Crystal, Symmetry, System, Theory, Remark, Result, experiment
K2Se3, Cmce, -, DFT-r2SCAN, -, B0 31 GPa, -
CaLaY2Te4, P4/mmm, -, DFT-PBEsol, -, formation energy per atom -1.5 eV atom⁻¹, -
CdZnS4, P21/c, -, HSEsol, -, computed minimum direct energy gap 2.70 eV; computed SOC-corrected band gap 2.29 eV; ρ_calc 4.53 g cm⁻³; E_compound − E_competing phases 94 meV/atom, -
HfTiO4, P21/c, -, DFT-r2SCAN, -, B0 227 GPa, "HfTiO4 (columbite-type (alpha-PbO2), disordered cations, Pbcn): bulk modulus = 147 GPa (ceramic, 300 K, high-pressure x-ray diffraction)"
LiGaAlSiSb, R3m, (10-11) face, DFT-r2SCAN, -, E_surf 0.8 J/m^2, -
AlSi4C4N, R3m, (11-20) face, DFT-r2SCAN, -, E_surf 3.0 J/m^2, -
PtHfS4, P2/m, -, r2SCAN+rVV10, -, B0 39 GPa, -
cubic YOF, F-43m, "temperature: 300, grain: 20", Boltzmann equation in r2SCAN, -, "direction-averaged lattice contribution to the thermal conductivity at 300 K from Boltzmann transport theory at the r2SCAN level 13.74 W/m-K; lowest principal lattice thermal conductivity at 300 K from the phonon Boltzmann equation with r2SCAN force constants 13.74 W/m-K; max/min LTC anisotropy at 300 K (DFT-r2SCAN + BTE) 1.00; mean ratio of phonon line width to phonon frequency at 300 K (DFT-BTE, r2SCAN) 2.40 %; ratio of coherence conductivity κc to total lattice thermal conductivity κL at 300 K (BTE with the r2SCAN functional) 3.00 %; r²SCAN κl,avg at T = 300 K and grain size d = 20 nm 6.6 W/m-K", -
Li2PtAl3O6, P63/mmc, -, DFT-r2SCAN, -, shear elastic modulus 116 GPa; tensile modulus 285 GPa, -
LuZrCo4, F-43m, "(211) face, no spin", DFT-PBEsol, -, E_surf 2.5 J/m^2, -
YC, C2/m, (40-3) face, r2SCAN+rVV10, -, E_surf 1.2 J/m^2, -
AgGaAl2, R-3m, -, "r2SCAN+rVV10, from the Fermi surface", -, average plasma frequency ωp 9.17 eV, -
Mg5CdS6, C2/m, -, DFT-HSE06, -, formation energy per atom -1.4 eV atom⁻¹, -
Ba2CdTe4, Pc, -, r2SCAN+rVV10, -, formation energy per atom -1.3 eV atom⁻¹, -
2H delafossite AuAlO2, -, carriers: holes, "PBEsol, with HSE06's band energies", -, "hole mobility μh along the most favorable axis, calculated with full matrix elements 100 cm2/V·s; hole mobility perpendicular to the c axis in a tetragonal, trigonal or hexagonal crystal 100 cm2/V·s; hole mobility μh along the tetragonal, trigonal or hexagonal c axis 13 cm2/V·s; weighted hole mobility μw,h 650 cm2/V·s; momentum relaxation time τm for holes 33 fs; p-type Seebeck coefficient magnitude predicted by that model for 10¹⁸ carriers/cm³ 610 uV/K", -
anatase TiO2, I41/amd, -, DFT-r2SCAN, -, volume per atom 11 Å^3/atom, volume = 11.36 Å³/atom (diffraction)
Na4Ca4Mn8Sn3Sb5, P4mm, "double counting: following, bands: r2scan, kelvin: 600", "r2SCAN+DMFT at 600 K, paramagnetic, with an assumed rate for phonons", with mostly assumed scattering, electrical resistivity ρ of the paramagnetic phase at 600 K from DMFT 427 μΩ-cm; S(600 K) from paramagnetic DMFT -32 uV/K, -
Ni2BeSi3, P-4m2, -, DFT-r2SCAN, -, computed electronic band gap 0.0 eV, -
Li2ScAg11B4, P-3m1, -, DFT-PBEsol, -, ρ_calc 8.29 g cm⁻³; E_compound − E_competing phases 69 meV/atom; DOS at the Fermi level 0.28 per eV per atom, -
MoTc2Si, P4/mmm, (101) surface, DFT-PBEsol, -, E_surf 2.7 J/m^2, -
Na3B7O12, F-43c, -, "a learned potential, harmonic, on a structure that the potential relaxed and DFT didn't", -, "wavenumber of the lowest-lying q = 0 optical phonon computed with an ML potential (negative for an unstable mode) 68 cm⁻¹; highest Γ-point phonon frequency without LO-TO splitting (machine-learning potential) 1454 cm⁻¹; MLIP-predicted frequency of the softest cell-doubling mode (negative for an unstable mode) 57 cm⁻¹; largest imaginary phonon frequency from a machine-learning potential (given as negative, 0 if none) 0 cm⁻¹; highest phonon wavenumber calculated with a machine-learning force field 1470 cm⁻¹; mean phonon frequency ⟨ω⟩ (MLIP) 636 cm⁻¹", -
Be2TeSe, I-42d, (110) face, r2SCAN+rVV10, -, E_surf 0.6 J/m^2, -
Sc4SbSeBr4, P2/m, -, DFT-r2SCAN, -, ρ_calc 4.40 g cm⁻³; E_compound − E_competing phases 20 meV/atom; energy of cohesion 4.31 eV atom⁻¹; DOS at the Fermi level 0.49 per eV per atom, -
Sm2V2O7, Fd-3m, -, r2SCAN+U, 4f moments left out, magnetic moment per atom 0.2 μB/atom, -